{"formula": "rhombohedral BaTiO3", "case": "at a pressure of 8 GPa", "xc": "rigid-ion Morse (force field)", "volume [Å³/atom]": 12.3, "expt.": "BaTiO3 (R3m) at ambient pressure: volume = 12.84 Å³/atom (diffraction)"}
{"formula": "tetragonal YC2", "sg": "I4/mmm", "case": "[110] axis strained uniaxially by -2%", "xc": "HISS", "volume [Å³/atom]": 13.6, "expt.": "unstrained YC2 (I4/mmm): volume = 13.95 Å³/atom (diffraction)"}
{"formula": "Zn2CdHg3O6", "sg": "P1", "xc": "MACE-MPA-0+D3(BJ) (machine-learned potential)", "volume [Å³/atom]": 15.6}
{"formula": "Hg5Se3Te2", "sg": "R3m", "xc": "DFT-r2SCAN", "volume [Å³/atom]": 31.9}
{"formula": "Mg2Cd4S3Se3", "sg": "P3m1", "case": "at 4.5 GPa", "xc": "DFT-r2SCAN", "volume [Å³/atom]": 24.4}
{"formula": "Hf3SeS", "sg": "Cmcm", "xc": "DFT-r2SCAN", "volume [Å³/atom]": 20.7}
{"formula": "AgHSe", "sg": "Aem2", "xc": "r2SCAN+D3(BJ)", "volume [Å³/atom]": 20.0}
{"formula": "Ti5VC3N3", "sg": "P3m1", "xc": "DFT-HSE06", "volume [Å³/atom]": 9.4}